DFT (r2SCAN) gives bismuth orthotantalate in No. 141 a computed smallest direct gap of 3.834 eV. In experiments on BiTaO4 (P-1), the band gap is 3.06 eV (powder, UV-vis diffuse reflectance). hybrid DFT (HSE06) gives AsNO in No. 24 (in the PNO lattice) a computed smallest direct gap of 5.105 eV, a hole mass (harmonic mean over directions) of 1.713 m_e, a shear modulus (Hill average) of 27.76 GPa, a Young's modulus (Hill average) of 74.55 GPa, a Poisson's ratio (Hill average) of 0.343 and a longitudinal speed of sound in a polycrystal of 5.027 km/s. rVV10 predicts that benzene I (C6H6) (biaxially strained by +2.25% in the (010) plane, cell otherwise fixed) (remark: doubtful: the cell isn't fully relaxed) has a computed smallest direct gap of 4.294 eV. Measurements on unstrained C6H6 (Pbca) find a band gap of 7.6 eV (lower end of the quoted range of measured gaps). GFN1-xTB (tight binding) predicts that B4P3As in No. 156 has a computed smallest direct gap of 2.583 eV. r2SCAN+rVV10 predicts that ZrPt4S7Se3 in No. 156 (ε_biax = +1.6% in the (0001) plane) (remark: doubtful: the gap is so narrow that the bands may be crossed or inverted) has a computed smallest direct gap of 0.772 eV. hybrid DFT (HSE06) gives BAlAs2 in No. 156 a computed smallest direct gap of 0.721 eV. DD-r2SCANH predicts that C16H8F6O6S2 in No. 2 (under an applied pressure of 1.5 GPa) has a computed smallest direct gap of 3.912 eV. WC predicts that Li6PO5Cl in No. 216 has a computed smallest direct gap of 5.494 eV. EV93 predicts that ordered Sn0.5Ge0.5Se0.25Te0.75 in No. 6 (uniaxial strain ε = -0.8% along [010]) has a computed smallest direct gap of 0.708 eV. r2SCANh predicts that Zr3SSe5 in No. 8 has a computed smallest direct gap of 1.359 eV. r2SCAN-L gives C3Si in No. 51 a computed smallest direct gap of 1.039 eV. HSE06+D3 predicts that XeF4 in I4/m (at 8 GPa) has a computed smallest direct gap of 4.895 eV. r2SCAN+rVV10 gives boron nitride in No. 42 a computed smallest direct gap of 5.179 eV. Experiment gives BN (hexagonal layered, P63/mmc) a smallest direct gap of 6.36 eV (film, 300 K, photocurrent excitation spectroscopy). HSE06+D3 predicts that carbon dioxide phase I (uniaxial strain ε = +3% along [110]) has a computed smallest direct gap of 8.527 eV. r2SCAN+D3(BJ) predicts that HfW2O8 in P-3m1 has a computed smallest direct gap of 4.130 eV. GLLB-SC predicts that β-zinc pyrovanadate in No. 12 (shear strain of +5.4% between the [010] and [100] directions) has a computed smallest direct gap of 4.061 eV. DFT (PBEsol) gives ordered Ba0.5Sr0.5TiO3 in No. 123 a computed smallest direct gap of 1.870 eV. Experiment gives Ba0.5Sr0.5TiO3 (alloy, Pm-3m) a smallest direct gap of 3.96 eV (film, optical transmittance). hybrid DFT (HSE06) gives Rb4CdZnSn2 in C2/m a computed smallest direct gap of 0.853 eV. DD-r2SCANH gives MgBe4SSe4 in No. 160 a computed smallest direct gap of 4.467 eV. evGW@r2SCAN gives CaAg2S2 in No. 164 (under an applied pressure of 10 GPa) a computed smallest direct gap of 2.274 eV and a median energy of the optical transitions of 6.877 eV. OFR2 predicts that Ni2In-type calcium dihydride (unrelaxed symmetry: Cmcm) has a computed smallest direct gap of 2.606 eV. DD-RSH-CAM predicts that GaAl3P2Sb2 in Amm2 (-1% uniaxial strain along [001]) has a computed smallest direct gap of 1.137 eV. r2SCAN+rVV10 predicts that ordered ZnS0.75Se0.25 in No. 38 has a computed smallest direct gap of 0.487 eV. hybrid DFT (HSE06) predicts that ordered Ga0.4Al0.3In0.3P0.4Sb0.6 in No. 8 has a computed smallest direct gap of 0.642 eV.